Simulation summary

BaCd (Pm-3m) by r2SCAN meta-GGA -> compression modulus 22 GPa
BaCdSbF (P4/nmm) by r2SCAN meta-GGA -> compression modulus 43 GPa
Zn4Ga2O7 (P6_3/mmc) by r2SCAN meta-GGA -> compression modulus 173 GPa
Mg2HgS3 (Fdd2) by r²SCAN+rVV10 -> compression modulus 61 GPa
Y2Au2Sn (P42/mnm) by r2SCAN meta-GGA -> compression modulus 85 GPa
CuAl3As2Se2 (P-4m2) by r2SCAN meta-GGA -> compression modulus 74 GPa
LaYPd4 (Cmcm) by r2SCAN meta-GGA -> compression modulus 104 GPa
orthorhombic Ba2YCu3O7 by r²SCAN+rVV10 -> compression modulus 134 GPa [measured: bulk modulus 106 GPa (powder, 0 K, ultrasonic pulse-echo)]
Cu2CdSnTe3Se (Cm) by r²SCAN+rVV10 -> compression modulus 54 GPa
Tm3Ir (Pnma) by r2SCAN meta-GGA -> compression modulus 72 GPa
Sb2AsS2 (C2/m) by r²SCAN+D4 -> compression modulus 32 GPa
Sc2SnO2 (I4/mmm) by r²SCAN+rVV10 -> compression modulus 83 GPa